{"compound": "Sr5AgGa2", "space_group": "I4/mcm", "method": "DFT (r2SCAN)", "computed band gap [eV]": 0.0}
{"compound": "CsMnIO6", "space_group": "P312", "method": "hybrid DFT (HSE06)", "computed band gap [eV]": 4.1}
{"compound": "NbVO4", "space_group": "C2", "method": "hybrid DFT (HSE06)", "computed band gap [eV]": 1.1}
{"compound": "Ag2CrV2Te6", "space_group": "C2/m", "method": "hybrid DFT (HSE06)", "computed band gap [eV]": 0.0}
{"compound": "GeVO4", "space_group": "I-4", "method": "hybrid DFT (HSE06)", "computed band gap [eV]": 2.8}
{"compound": "Ce4N2Te2Se", "space_group": "C2/m", "method": "hybrid DFT (HSE06)", "computed band gap [eV]": 0.7}
{"compound": "Tl3AtF2", "space_group": "P2_1/m", "method": "hybrid DFT (HSE06)", "computed band gap [eV]": 2.8}
{"compound": "C10H8CoN6O4S2", "space_group": "P-1", "method": "hybrid DFT (HSE06)", "computed band gap [eV]": 1.9}
{"compound": "MnV(P2O7)2", "space_group": "P1", "method": "hybrid DFT (HSE06)", "computed band gap [eV]": 1.8}
{"compound": "Sr2Cu6ZnAl", "space_group": "C2/m", "method": "DFT (r2SCAN)", "computed band gap [eV]": 0.0}
{"compound": "BaPt4Sn12", "space_group": "Im-3", "method": "DFT (r2SCAN)", "computed band gap [eV]": 0.0}
{"compound": "Zr2NbIr9", "space_group": "P4/mmm", "method": "DFT (r2SCAN)", "computed band gap [eV]": 0.0}
{"compound": "Rb4PbNp3O12", "space_group": "Im-3m", "method": "r2SCAN+U", "computed band gap [eV]": 2.0}
{"compound": "Ag3In2(PO4)3", "space_group": "C2/c", "method": "hybrid DFT (HSE06)", "computed band gap [eV]": 3.0}
{"compound": "K4Np3S8", "space_group": "R-3m", "method": "hybrid DFT (HSE06)", "computed band gap [eV]": 2.5}
{"compound": "MFM-300(V) (C16H8O10V2)", "method": "hybrid DFT (HSE06)", "computed band gap [eV]": 3.1}
{"compound": "MgMn3TiO8", "space_group": "Cm", "method": "hybrid DFT (HSE06)", "computed band gap [eV]": 2.6}
{"compound": "Cs13Nb2In6As10", "space_group": "P-1", "method": "r2SCAN+rVV10", "computed band gap [eV]": 0.3}
{"compound": "Na3Bi2MnS6", "space_group": "C2/m", "method": "hybrid DFT (HSE06)", "computed band gap [eV]": 0.5}
{"compound": "AgHg2InSe4", "space_group": "Cm", "method": "hybrid DFT (HSE06)", "computed band gap [eV]": 0.2}
{"compound": "Pu3BrCl7", "space_group": "P3m1", "method": "hybrid DFT (HSE06)", "computed band gap [eV]": 0.1}
{"compound": "MgPdF6", "space_group": "R-3", "method": "hybrid DFT (HSE06)", "computed band gap [eV]": 4.2}
{"compound": "Pd5SnGe", "space_group": "P4/mmm", "method": "hybrid DFT (HSE06)", "computed band gap [eV]": 0.0}
{"compound": "PbHgCl4", "space_group": "C2/c", "method": "hybrid DFT (HSE06)", "computed band gap [eV]": 3.9}
{"compound": "LiVHP2O7", "space_group": "P-1", "method": "hybrid DFT (HSE06)", "computed band gap [eV]": 4.0}
{"compound": "Sr5Ca3Mn7FeO24", "space_group": "Cm", "method": "r2SCAN+U", "computed band gap [eV]": 0.0}
{"compound": "Na2BiSnBr8", "space_group": "P2/m", "method": "hybrid DFT (HSE06)", "computed band gap [eV]": 0.8}
{"compound": "Y2Fe2Si2C", "space_group": "C2/m", "method": "DFT (r2SCAN)", "computed band gap [eV]": 0.0, "experiment": "band gap = 0 eV (a metal, no gap)"}
{"compound": "La3As5O12", "space_group": "I-43m", "method": "hybrid DFT (HSE06)", "computed band gap [eV]": 4.1}
{"compound": "KAg2ZnF5", "space_group": "Immm", "method": "DFT (r2SCAN)", "computed band gap [eV]": 1.9}
{"compound": "SrCaZnSbAs", "space_group": "Cmc21", "method": "hybrid DFT (HSE06)", "computed band gap [eV]": 0.9}
{"compound": "Mg2NbMoO6", "space_group": "R3", "method": "hybrid DFT (HSE06)", "computed band gap [eV]": 2.5}